Calculated properties

formula & space group & case & functional & remark & result & experiment \\
\hline
monoclinic ordered InP$_{0.4}$As$_{0.6}$ & Cm & neutral antisite P on the In sublattice (P$_\text{In}$) (site 2 of 5), supercell of 30 atoms & GGA-PBEsol & doubtful & calculated widest gap near the Fermi level 0.240 eV; calculated gap between filled and empty levels 0.240 eV & InP0.4As0.6 (alloy, F-43m): band gap 0.79 eV (film, 77 K, photoluminescence) \\
triclinic CuZn$_{3}$InS$_{5}$ & P1 & Si substituting for In (Si$_\text{In}$) (site 1 of 2), 1 out of 4 & HSE06 hybrid DFT & - & lattice constant a 6.311 Å; lattice constant b 6.734 Å; lattice constant c 10.15 Å; mean distance from the doped site to its 4 nearest neighbours 2.324 Å; change in volume per atom -1.021 % & - \\
(110) orthorhombic Ag$_{2}$CdSiS$_{2}$Se$_{2}$ surface & Fmm2 & 11.3 Å thick & GGA-PBEsol & - & ionization potential 5.91 eV & - \\
orthorhombic Zr$_{5}$SnGe$_{2}$ & Fmmm & Ga substituting for Sn (Ga$_\text{Sn}$), 1 out of 4 & r2SCAN meta-GGA & - & density of states within about 0.4 eV of the Fermi level 0.906 states/eV per atom & - \\
TaMoSe$_{4}$ & - & isolated sheet & GGA-PBEsol & - & density of states within about 0.4 eV of the Fermi level 0.561 states/eV per atom & - \\
hexagonal HfCo$_{2}$Ga & P6$_{3}$/mmc & neutral vacancy on the Ga sublattice (V$_\text{Ga}$), 32-atom supercell, referenced to the pure elements & r2SCAN meta-GGA & doubtful: the cells may be in different spin or electronic states, so their differences needn't come from the stated change & defect formation energy 1.65 eV & - \\
cubic NbCoPb & F$\bar{4}$3m & - & r2SCAN meta-GGA & - & shear modulus (Hill average) 67.67 GPa; Young's modulus (Hill average) 177.4 GPa; elastic constant C11 287.5 GPa; elastic constant C12 91.10 GPa; elastic constant C44 52.53 GPa; Poisson's ratio (Hill average) 0.311 & - \\
A15 V$_{3}$Co & - & Fe substituting for vanadium (Fe$_\text{V}$), 1 out of 24 & GGA-PBEsol & doubtful: the average over energy may be far from the value at the Fermi level itself, and can even change the other way & density of states within about 0.4 eV of the Fermi level 1.115 states/eV per atom & - \\
monoclinic CuC$_{4}$N$_{2}$H$_{4}$Cl$_{2}$ & C2/m & isolated sheet, 3-layer stack & r2SCAN+D3(BJ) & - & net moment 0.08 μB per atom & - \\
tetragonal Sr$_{2}$Cu$_{4}$AlGe$_{3}$ & P$\bar{4}$m2 & neutral vacancy on the Ge sublattice (V$_\text{Ge}$) (4-fold site), 30-atom supercell, referenced to the pure elements & r2SCAN+SOC & doubtful: it includes the strain energy of another functional's geometry & defect formation energy 2.14 eV & - \\
orthorhombic TaNb$_{2}$Mo$_{3}$ & Amm2 & - & GGA-PBEsol & - & density of states within about 0.2 eV of the Fermi level 0.632 states/eV per atom & - \\
monoclinic Zn$_{2}$CdHgTe$_{2}$Se$_{2}$ & C2 & - & SevenNet-0+D3(BJ) (machine-learned potential) & - & energy of formation -0.40 eV per atom & - \\
Y6In2N & Fm-3m & Ge substituting for In, 1 in 8 & optB88-vdW & - & density of states within about 0.4 eV of the Fermi level 0.754 states/eV per atom & - \\
BeAl2SiN4 & I-42m & Zn substituting for Al, 1 in 16 & SevenNet-0 (machine-learned potential) & - & substitution energy 3.51 eV & - \\
orthorhombic CrIr$_{2}$Ru$_{3}$ & Amm2 & - & MACE-MPA-0 (machine-learned potential) & - & transverse speed of sound in a polycrystal 3.596 km/s; elastic Debye temperature 496.1 K & - \\
VTe3 & P21/m & sheet, 2 layers & rev-vdW-DF2 & - & mean distance to the nearest neighbour 2.741 Å; height between the outermost atoms 16.19 Å; mean spacing of the layers 9.553 Å & - \\
monoclinic HfSn$_{3}$O$_{8}$ & P2 & neutral interstitial H (H$_\text{i}$), supercell of 24 atoms & N12 & - & calculated widest gap near the Fermi level 2.339 eV; calculated gap between filled and empty levels 0.000 eV & - \\
tetragonal Ca$_{4}$Fe$_{4}$P$_{4}$C$_{3}$N & I4mm & - & GGA-PBEsol & - & net moment 0.14 μB per atom & - \\
tetragonal Ni$_{2}$AlO$_{4}$ & I4$_{1}$/amd & neutral interstitial B (B$_\text{i}$), 28-atom supercell, referenced to the pure elements & r2SCAN meta-GGA & - & defect formation energy -2.35 eV & - \\
cubic ScZrIrAg & F$\bar{4}$3m & - & PET-MAD-S 1.6 (machine-learned potential) & without LO-TO splitting & top optical phonon 224 cm⁻¹ & - \\
rhombohedral Y$_{2}$NO & R$\bar{3}$m & As substituting for N (As$_\text{N}$), 1 out of 7 & r2SCAN meta-GGA & - & substitution energy 3.10 eV & - \\
tetragonal Ca$_{2}$ScPd$_{4}$Ge$_{3}$ & P$\bar{4}$m2 & neutral interstitial N (N$_\text{i}$), 30-atom supercell, referenced to the pure elements & r2SCAN+SOC & doubtful: it includes the strain energy of another functional's geometry & defect formation energy -0.09 eV & - \\
monoclinic MnCoNi$_{6}$ & C2/m & neutral interstitial O (O$_\text{i}$), 32-atom supercell, referenced to the pure elements & GGA-PBEsol & - & defect formation energy -0.42 eV & - \\
tetragonal BaPd$_{3}$Ga$_{4}$ & P4/mmm & Zn substituting for Ga (Zn$_\text{Ga}$), 1 out of 16 & HSE06 hybrid DFT & - & density of states within about 0.4 eV of the Fermi level 0.367 states/eV per atom & - \\
MoSeTe & Pnnm & - & OFR2 & doubtful: it includes the strain energy of another functional's geometry & energy of formation -0.51 eV per atom & - \\
(010) orthorhombic Ag$_{2}$SnSe$_{3}$ surface & Cmc2$_{1}$ & 11.0 Å thick & r2SCAN meta-GGA & - & ionization potential 5.65 eV & - \\
orthorhombic CsRbCd$_{2}$SbAs & Imm2 & - & mBEEF & - & energy of mixing from CsRbCd2Sb2 and CsRbCd2As2 in the P4mm structure 9.824 meV/atom & - \\
monoclinic Ba$_{2}$GaTe$_{4}$ & P2$_{1}$/m & neutral interstitial H (H$_\text{i}$), supercell of 28 atoms & r2SCAN meta-GGA & doubtful & density of states within about 0.4 eV of the Fermi level 0.107 states/eV per atom & - \\
KCd2F5 & Immm & - & r2SCAN meta-GGA & doubtful & hole mass (harmonic mean over directions) 7.053 m_e & - \\
SrO2 & Immm & (110) surface, 9.1 Å film & HISS & - & electron affinity 0.73 eV & - \\
WPt9In2 & P4/mmm & Zn substituting for Pt (site 1 of 4), 5.56% Zn & HSE06 hybrid DFT & - & density of states within about 0.4 eV of the Fermi level 0.347 states/eV per atom & - \\
tetragonal Fe$_{3}$CoPtNi$_{3}$ & P4mm & Pd substituting for Ni (Pd$_\text{Ni}$) (next to 4 Fe, 4 Ni and 4 Pt), 1 out of 12 & r2SCAN meta-GGA & - & substitution energy 0.31 eV & - \\